crystal	space group	case	method	calculated band gap [eV]	experimental value
rhombohedral BaPtAl2 (11-20)	R3m, #160	8.7 Å film	HSE06	0.00	-
monoclinic Hf2TiPd2Ni2As4	Pm, #6	-	HSEsol	0.00	-
orthorhombic Ni2AuZn (100)	Pmmn, #59	4.2 Å film	PBEsol+DMFT	0.00	-
Ta2AuAl	P4mm	(110) surface, 10.1 Å film	HSEsol	0.00	-
monoclinic PdAgS4 (010)	P2/c, #13	11.6 Å film	HSE06	0.00	-
monoclinic ordered MoSe0.5S1.5	Pm, #6	freestanding sheet, 2 layers	r²SCAN+rVV10	1.28	MoSe0.5S1.5 (alloy, P63/mmc): optical gap = 1.79 eV (1 layer, photoluminescence)
Ni2CuAl2	R3m	(11-20) surface, 8.0 Å film	HSE06	0.00	-
hexagonal SrMgAl4 (10-10)	P6/mmm, #191	4.0 Å film	HSE06	0.00	-
CsCl-type ScCo (110)	-	8.7 Å film	LDA	0.00	bulk ScCo (CsCl type, Pm-3m): band gap = 0 eV (a metal, no gap)
MgHf2O5	Cmcm	-	r2SCAN	5.51	-
tetragonal ordered Mg0.5Cd0.5S (100)	P-4m2, #115	14.2 Å film	r2SCAN	2.57	-
orthorhombic Ru2Ni (001)	Cmcm, #63	4.2 Å film	PBEsol+DMFT	0.00	-
tetragonal ordered In0.5Al0.5Se (100)	I4/mcm, #140	8.1 Å film	HSE06	0.00	-
tetragonal GdZnSn2	P4/nmm, #129	-	HSE06	0.00	-
orthorhombic ScCuGa2 (010)	Cmcm, #63	9.6 Å film	r²SCAN+SOC	0.00	-
Sc3GaAl2P6	C222	-	HSE06	0.60	-
Cd4MgSeTe4	P1	-	HSE06	1.69	-
tetragonal HfPd5In4 (110)	P4/mmm, #123	9.4 Å film	HSE12s	0.00	-
ZrNbSb	I4/mmm	-	PBEsol+DMFT	0.00	-
tetragonal Sc2PdAg (110)	P4/mmm, #123	9.4 Å film	r²SCAN+D3(BJ)-ATM	0.00	-
monoclinic VSn4Se10	C2/m, #12	freestanding sheet, 1 layer	r²SCAN+D3(BJ)	0.00	-
orthorhombic ordered GeS0.5Se0.5	Pmc21, #26	-	LDA	0.84	GeS0.5Se0.5 (alloy, Pnma): band gap = 1.28 eV (optical absorption)
antifluorite Mg2C	-	-	HSE06	1.40	-
NaSnF2Cl	P21/m	(010) surface, 9.9 Å film	HSE06	4.79	-